Simulation summary

RPBE gives Li3Sb [Fm-3m] (compare: structure) a volume calculated with the RPBE functional of 18.23 A^3/atom and an energy of formation E_f at the RPBE level of -0.620 eV atom⁻¹. Experimentally, Li3Sb (Fm-3m) has a volume of 17.64 Å³/atom (diffraction).

RPBE predicts that tetragonal ZnCr2Sc [P4/nmm] (compare: mixture) has a volume calculated with the RPBE functional of 15.96 A^3/atom, an energy of formation E_f at the RPBE level of -0.051 eV atom⁻¹ and a highest RPBE on-site magnetic moment of 2.32 μB.

RPBE gives GeBO2 [C2] (compare: mixture) a volume calculated with the RPBE functional of 16.37 A^3/atom and an energy of formation E_f at the RPBE level of -1.632 eV atom⁻¹.

RPBE predicts that CsRbAu2 [R-3m] (compare: mixture) has a volume calculated with the RPBE functional of 55.33 A^3/atom and an energy of formation E_f at the RPBE level of -0.420 eV atom⁻¹.

RPBE predicts that bridgmanite (magnesium metasilicate) (compare: structure) has a volume calculated with the RPBE functional of 8.59 A^3/atom and an energy of formation E_f at the RPBE level of -2.371 eV atom⁻¹. In experiments on it, the volume is 8.13 Å³/atom (diffraction) and the formation enthalpy is -1445.1 kJ/mol (perovskite, 298.15 K).

RPBE predicts that tetragonal AlRh5Sc2B2 [P4/mbm] (compare: elements) has a volume calculated with the RPBE functional of 13.57 A^3/atom and an energy of formation E_f at the RPBE level of -0.929 eV atom⁻¹.

RPBE gives rhombohedral CoFe4Nb2Zr [R3m] (compare: mixture) a volume calculated with the RPBE functional of 14.29 A^3/atom, an energy of formation E_f at the RPBE level of -0.147 eV atom⁻¹ and a highest RPBE on-site magnetic moment of 1.89 μB.

RPBE predicts that tetragonal Rh2BaSi2 [I4/mmm] (compare: structure) has a volume calculated with the RPBE functional of 21.34 A^3/atom and an energy of formation E_f at the RPBE level of -0.838 eV atom⁻¹.

RPBE gives full-Heusler SnZrNi2 (compare: mixture) a volume calculated with the RPBE functional of 16.12 A^3/atom and an energy of formation E_f at the RPBE level of -0.474 eV atom⁻¹. As measured, SnZrNi2 (Fm-3m) has a volume of 15.45 Å³/atom (diffraction).

RPBE predicts that NbAs2 [C2/m] (compare: mixture) has a volume calculated with the RPBE functional of 18.72 A^3/atom and an energy of formation E_f at the RPBE level of -0.456 eV atom⁻¹. Experiment gives it a volume of 18.01 Å³/atom (295 K, diffraction).

RPBE gives Sr3NiPt5 [P-3m1] (compare: mixture) a volume calculated with the RPBE functional of 20.41 A^3/atom and an energy of formation E_f at the RPBE level of -0.716 eV atom⁻¹.

RPBE predicts that Ta2VC2 [R-3m] (compare: mixture) has a volume calculated with the RPBE functional of 12.19 A^3/atom and an energy of formation E_f at the RPBE level of -0.507 eV atom⁻¹.